Simulation summary

1. PdInF6 (#2): r2SCAN and HSE06 static dielectric constant 6
2. Cs2KRhF6 (#225): r²SCAN static dielectric constant 6
3. ScGaO3 (R-3): r²SCAN static dielectric constant 17
4. Mg2TaN3 (#15): r²SCAN static dielectric constant 22
5. phenacite-type zinc germanate: r²SCAN static dielectric constant 8; vs lab value: static permittivity = 7.02 (polycrystal, infrared dispersion analysis)
6. Na3GaF6 (sodium hexafluorogallate) (#14): r²SCAN static dielectric constant 7
7. LiLa2VO6 (#2): r²SCAN static dielectric constant 15
8. YInTeO6 (#149): r²SCAN static dielectric constant 12